cubic CdSe (space group F$\bar{4}$3m) by revPBE+D3(BJ) => mean atomic volume 28.4 Å^3/atom; vs experiment: CdSe (P63mc): volume 28.05 Å³/atom (diffraction)
CoCu2Al2 (space group R3m) by LDA (VWN) => density of states N(E) averaged over approximately E$_{F}$ ± 0.2 eV 0.688 states/eV per atom, electron spin polarization in an energy window around E$_{F}$ -36.40 %, maximum local spin moment 0.849 μ_B
Pb3Ti2SnO9 (space group Pm), -2% biaxial strain in the (001) plane by PBE+U (remark: doubtful) => electron effective mass m* 0.45 mₑ
orthorhombic ordered Hf$_{0.25}$Zr$_{0.75}$O$_{2}$ (space group Pmm2), under biaxial strain of +1% in the (010) plane by SevenNet-l3i5 (machine-learned potential) => mean atomic volume 11.8 Å^3/atom
GeSSe, sheet, uniaxial strain ε$_{yy}$ = +2.4%, y in-plane and ⊥ shortest lattice vector by CHGNet 0.3.0 (machine-learned potential) => E$_{strained}$ − E$_{unstrained}$ 1.179 meV atom⁻¹, uniaxial stress (tension positive) 0.167 N/m
orthorhombic Cd$_{3}$SeTe$_{2}$ (space group Imm2) by r2SCAN => a-axis lattice constant 4.544 Å, lattice parameter b 13.63 Å, cell parameter along the c axis 6.400 Å, D$_{calc}$ 5.627 g cm⁻³, mean NN distance 2.722 Å
triclinic In$_{4}$NPAs$_{2}$ (space group P1), P1 configuration, 58% heteroatomic pairs by r2SCAN => total energy with respect to the Cm configuration with 46% unlike-atom pairs -9.774 meV atom⁻¹
cubic Os$_{2}$CsS$_{6}$ (space group Fd$\bar{3}$m) by PBEsol (remark: doubtful: it includes the strain energy of another functional's geometry) => formation energy per atom -0.14 eV per atom
orthorhombic AlGa$_{2}$Sb$_{3}$ (space group Imm2), under 6 GPa pressure by PBE+D3(BJ) => mean atomic volume 26.6 Å^3/atom
trigonal Al$_{3}$P$_{2}$As (space group P3m1) by LDA => elastic constant C$_{13}$ 42.86 GPa, elastic constant C$_{33}$ 165.5 GPa, elastic constant C$_{44}$ 41.38 GPa, Hill-averaged Poisson ratio 0.263, empirical Vickers hardness estimate 7.102 GPa, aggregate compressional wave velocity V$_{P}$ 7.098 km s⁻¹
cubic SnV$_{2}$PbO$_{6}$ (space group Fm$\bar{3}$m) by LDA => magnetic moment 0.06 μ_B/atom
Ba2Zr2Se3Te3 (space group Amm2) by r2SCAN => density of states N(E) averaged over approximately E$_{F}$ ± 0.2 eV 0.220 states/eV per atom
zinc-blende GeC (space group F-43m) by PBE => mean atomic volume 12.3 Å^3/atom
trigonal SnCuAg$_{2}$ (space group P3m1), under 2.5 GPa pressure by SevenNet-0 (machine-learned potential) => mean atomic volume 18.2 Å^3/atom
trigonal ordered Sn$_{0.25}$Ge$_{0.625}$Si$_{0.125}$ (space group P3m1), uniaxial strain ∥ [0001]: +2.25% by LDA => computed band gap E$_{g}$ 0.00 eV
PbTi2SnO6 (space group P4/mmm) by HSE06 => computed band gap E$_{g}$ 2.23 eV